Within DFT-PBEsol, a freestanding sheet of BiSbSnTe4 (+3% uniaxial strain in its plane, at right angles to a shortest lattice vector) is found to have a CBM depth below vacuum of 4.6 eV.

Within DFT-PBEsol, Pb2SSe (space group R-3m, No. 166) (+1.5% biaxial strain in the (0001) plane) is found to have a lattice strain Δd/d0 of the (0001) planes of -1.638 %.

A freestanding sheet of GeSb2Se2Te2 was studied in HSE06@PBE (remark: doubtful: the step to a band edge, which was taken from another method's bands, may not hold here), where its CBM depth below vacuum equals 5.0 eV.

As2Li3Na3 (space group P3m1, No. 156) was studied in revPBE (remark: doubtful: it includes the strain energy of another functional's geometry), where its formation energy per atom equals -0.5 eV per atom.

Within PET-MAD-S 1.6+D3(BJ) (machine-learned potential), ZrHf2S4Se2 (space group P3m1) is found to have a cell volume per atom of 23 A^3/atom.

Within PET-MAD-S 1.6 (machine-learned potential), AlN3Ti4 (space group P63/mmc, No. 194) (-1% biaxial strain in the (0001) plane) is found to have a cell volume per atom of 11 A^3/atom. Experiment gives unstrained AlN3Ti4 (P63/mmc) a volume of 11.33 Å³/atom (diffraction).

Within AM05+U, O6Si2Ti (space group C2, No. 5) (-2.4% biaxial strain in the (001) plane, other dimensions held) is found to have a calculated min. direct gap of 4.505 eV.

CaCo2O5Sr (space group Pmmm, No. 47) (-2.4% biaxial strain in the (001) plane) was studied in DFT-PBEsol, where its cell volume per atom equals 11 A^3/atom.

Within PET-OMat-S (machine-learned potential), Li2MnFeO4 (space group I-4m2) (+2% uniaxial strain along [110]) is found to have an E_strain of 2.497 meV atom⁻¹ and a uniaxial stress (tension positive) of 4.192 GPa.

Within DFT-r2SCAN, N8Nb5Ta2V (space group P3m1, No. 156) (at 12 GPa) is found to have a cell volume per atom of 12 A^3/atom.

Within DFT-r2SCAN, Ba3HfTi2O9 (space group Pmm2) (-0.8% uniaxial strain along [010]) is found to have a lattice parameter a of 4.069 Å, a lattice constant b of 11.97 Å, a c-axis lattice parameter of 4.144 Å, a theoretical density of 6.828 g cm⁻³, an average nearest-neighbor distance ⟨dNN⟩ of 2.121 Å and a shortest O–neighbor distance in the first coordination shell of 1.833 Å.

Within DFT-PBE, a freestanding sheet of CrGeTe3 (+3.6% biaxial strain in its plane) is found to have an ionization potential (IP) of 5.4 eV.

A freestanding sheet of chromium ditelluride (+4% uniaxial strain in its plane, at right angles to a shortest lattice vector, other dimensions held) was studied in DFT-PBEsol (remark: doubtful), where its E_strain equals 7.896 meV atom⁻¹.

AlAs4In3 (space group P-43m, No. 215) (on the lattice of AlGa3As4) was studied in DFT-r2SCAN, where its calculated energy band gap equals 1.7 eV.

CrMoN5W3 (space group P3m1, No. 156) (+1% uniaxial strain along [0001]) was studied in DFT-PBEsol (remark: doubtful), where its maximum local spin moment equals 0.491 Bohr magnetons.

Within DFT-r2SCAN, AgMnO4Y (space group Pbcm, No. 57) is found to have a calculated k-mesh bandgap (can be wider than the actual bandgap, values under 0.1 eV given as 0) of 0.00 eV.

rock-salt lithium chloride (space group Fm-3m, No. 225) (+0.8% uniaxial strain along [001]) was studied in DFT-PBEsol, where its εs equals 12. Measurements on unstrained LiCl (Fm-3m) find a static permittivity of 11.05 (static).

Within DFT-PBE, Ba3P3V (space group P21/c, No. 14) is found to have a magnetic moment of 0.0 μB per atom.

Within DFT-PBEsol, Al6Se7 (space group P21/m, No. 11) is found to have a cell volume per atom of 21 A^3/atom.

Within DFT-PBEsol, AsIn6Sb5 (space group Pm, No. 6) is found to have a theoretical density of 5.665 g cm⁻³, an average nearest-neighbor distance ⟨dNN⟩ of 2.760 Å, a lattice parameter a of 7.896 Å, a lattice constant b of 4.564 Å, a c-axis lattice parameter of 11.16 Å and a β (conventional cell) of 90.06 degrees.

WC-type NbN (space group P-6m2) was studied in DFT-PBE, where its theoretical density equals 8.111 g cm⁻³, its average nearest-neighbor distance ⟨dNN⟩ equals 2.236 Å, its lattice parameter a equals 2.961 Å, its c-axis lattice parameter equals 2.883 Å and its mean bond length between the Nb site and its 6 nearest neighbours equals 2.236 Å. In the lab, it shows a = 2.95, c = 2.772 Å (WC type, N-deficient, NbN0.80-NbN0.90). In the lab, NbN (phase not stated) shows a density of 8.4 g/cm³ (298 K).

AlAuI4 (space group R-3m, No. 166) (at 2 GPa) was studied in PBE+D3(BJ), where its cell volume per atom equals 29 A^3/atom.

Within DFT-PBEsol, CdEuPdZn (space group F-43m, No. 216) is found to have a formation energy per atom of -0.4 eV per atom.

Within DFT-PBEsol, kagome LuMn6Sn6 (space group P6/mmm) (spins alternating (10-11) planes) (remark: doubtful: it includes the strain energy of another functional's geometry) is found to have an energy relative to the FM-initialized state of 135.4 meV per Mn atom.